Computed values

[PET-OMat-S (machine-learned potential)] Hf5Zn(010) surface (space group Cmmm), thickness t = 12.9 Å: specific surface energy = 1.69 J/m2
[r²SCAN+D3(BJ)-ATM] brannerite-type thorium titanate (remark: doubtful: it includes the strain energy of another functional's geometry): E_form = -3.64 eV/atom; vs experimental value: formation enthalpy -3097 kJ/mol (298 K, oxide melt drop solution calorimetry)
[DFT-HSE06] Ga7N2P3As2 (space group P1): theoretical largest gap near EF = 0.659 eV, theoretical occupied-unoccupied gap = 0.659 eV
[SOGGA11] InGa3N2Sb2 (space group C2) (remark: doubtful: it includes the strain energy of another functional's geometry): E_form = 0.12 eV/atom
[DFT-PBEsol] Ta2Al, (101) thin film, approx. thickness 10 Å, Co instead of the outermost Al: D(E) averaged from about 0.2 eV below to about 0.2 eV above EF = 0.993 states/eV per atom
[DFT-HSE06] La4Y2O9 (space group P1): theoretical largest gap near EF = 5.354 eV, theoretical occupied-unoccupied gap = 5.354 eV
[HSEsol] Y5PtZn4(101) surface (space group P4/mmm), thickness t = 6.9 Å: D(E) averaged from about 0.2 eV below to about 0.2 eV above EF = 0.771 states/eV per atom
[DFT-HSE06] FeCo3Ni12 (space group Amm2) (remark: doubtful: it includes the strain energy of another functional's geometry): E_form = -0.12 eV/atom
[DFT-r2SCAN] Nb2Co (space group I4/mcm), (101) surface, 3.8 Å film: average nearest-neighbor distance ⟨dNN⟩ = 2.339 Å, separation of the film's two opposite outermost atomic planes = 2.061 Å, minimum atomic pair distance r_min = 2.304 Å
[DFT-HSE06] ScRh3 (space group Pm-3m), (311) surface, 5.8 Å film (remark: doubtful: it includes the strain energy of another functional's geometry): specific surface energy = 2.33 J/m2
[DFT-r2SCAN] Y3TaO7 (space group Cmcm), La-for-Y substitution (La_Y) (8-fold site), 1-in-12 replacement: substitutional energy = -0.10 eV
[DFT-PBEsol] chromium nitride (space group I4/m): D(E) averaged from about 0.4 eV below to about 0.4 eV above EF = 0.714 states/eV per atom
[r²SCAN+SOC] ZrAuAl2 (space group P4/mmm), Pd-for-Au substitution (Pd_Au), 1-in-8 replacement (remark: doubtful: it includes the strain energy of another functional's geometry): substitutional energy = -0.22 eV
[HSE12s] potassium hexafluorophosphate (space group R-3): theoretical direct gap Eg,dir = 10.78 eV
[MACE-MPA-0 (machine-learned potential)] Ti2NiZn5(100) surface (space group I4/mmm), thickness t = 3.8 Å: specific surface energy = 1.33 J/m2
[DFT-PBEsol] Sc3InO2 (space group Pmmn), neutral Sc self-interstitial (Sc_i), relative to the pure elements, supercell of 24 atoms: formation energy E_f = 3.62 eV